Benchmark for 1T-Nb2CS2

Volume: measured: 15.82 Å³/atom (diffraction) | calculated: DFT (LDA) 15.04 Å³/atom; r2SCAN+D4 16.2 Å³/atom; r2SCAN+D3(BJ) 15.89 Å³/atom; DFT-r2SCAN 16.61 Å³/atom; optB86b-vdW 15.94 Å³/atom; r2SCAN+rVV10 16.09 Å³/atom; rev-vdW-DF2 15.92 Å³/atom; PBE+D3(BJ) 15.35 Å³/atom; vdW-DF3-opt2 15.85 Å³/atom; vdW-DF-cx 15.7 Å³/atom; BEEF-vdW 16.93 Å³/atom; r2SCAN+D3 15.93 Å³/atom
Lattice constant a: measured: 3.269 Å (diffraction) | calculated: r2SCAN+D3(BJ) 3.272 Å; PBE+D3(BJ) 3.241 Å
Lattice constant c: measured: 8.547 Å (diffraction) | calculated: PBE+D3(BJ) 8.438 Å; r2SCAN+D3(BJ) 8.568 Å